Calculated properties

compound  symmetry  case  experiment  method  remark  calculated energy band gap [eV]
PdNiGe2  P21/c  (001)-plane biaxial strain: +1.5%  -  DFT-PBEsol  -  0.00
Ga3Al2P3Sb2  R3m  -  -  DFT-PBEsol  -  0.00
PbZnSSe  P3m1  -  -  HSEsol  -  1.25
Pb3ZrTi2O9  Cmmm  at 7.5 GPa  -  DFT-r2SCAN  -  2.39
GaAl2P2As  Imm2  -  -  DFT-r2SCAN  -  1.80
cubic BaF2  Fm-3m  -2% biaxial strain in the (110) plane  unstrained BaF2 (Fm-3m): band gap 10.6 eV (probably a direct gap, at 298 K, by two-photon absorption)  DFT (LDA)  -  6.33
B2NP  P3m1  -  -  WC  -  0.40
Rh2Ni3Al10  P4/mmm  (001)-plane biaxial strain: +4.5%  -  DFT-PBE  -  0.00
Li2SnCSiO7  P21/m  -  -  DFT-r2SCAN  -  3.99
Ba2BiTaO6  Pmm2  -  Ba2BiTaO6 (R-3): band gap 3.2 eV (film, 40 nm, optical absorption)  rev-vdW-DF2  -  1.89
MoAl2  Fm-3m  -  MoAl2 (phase not stated): band gap 0 eV (metallic, no gap)  DFT-PBE  -  0.00
CaMnAsBi  I4/mmm  (001)-plane biaxial strain: +3%  -  HSE03  doubtful: the step to a band edge, which was taken from another method's bands, may not hold here  0.46
TiMoVN3  Imm2  at 3 GPa  -  WC  -  0.00
InGa2P3  P3m1  -  -  GW (G₀W₀@LDA)  -  1.36
GeSn3S5Se3  Pm  -  -  PBE0@PBE  -  1.77
Pt6PbSb  P4/mmm  under uniaxial strain of +1.5% in the [110] direction, other dimensions fixed  -  RPBE  -  0.00